First-principles data

compound, symmetry, system, method, remark, atomic volume [Å3/atom], experiment
BaSr2SiO5, Fmmm, -, DFT-r2SCAN, -, 15.2, -
InVO4, Cmcm, -, PBEsol+U, -, 13.6, volume = 13.53 Å³/atom (diffraction)
NbNi4Ga, C2/m, biaxially strained by -2% in the (010) plane, SevenNet-0 (machine-learned potential), -, 12.3, -
MoAl, Pmma, -, PET-OMAD-S (machine-learned potential), -, 14.9, -
Sc3As2, R-3m, -, r2SCAN+D3(BJ)+SOC, -, 22.4, Sc3As2 (Pnma): volume = 20.49 Å³/atom (diffraction)
AlCu, P21/m, -, EAM (force field), doubtful: it relaxed to a cell whose proportions differ from the given one's by over 8%, 14.2, AlCu (C2/m): volume = 14.03 Å³/atom (diffraction)
Sc3GaO, Pm-3m, -, DFT-r2SCAN, -, 16.4, -
CdZn5S4Se2, P3m1, 1 GPa, DFT-r2SCAN, -, 21.2, -